First-principles data

ScFe<sub>6</sub>Ge<sub>6</sub> (space group No. 191), ferromagnetic order by r²SCAN → computed E<sub>g</sub> 0.00 eV
SiO2 (space group P6222), +1% biaxial strain in the (0001) plane by PBE0@PBE → computed E<sub>g</sub> 8.18 eV; vs experiment: SiO2 (P3221): optical gap = 8.5 eV (the onset of absorption, not the exciton's peak, at 80 K, by optical absorption, on a single crystal)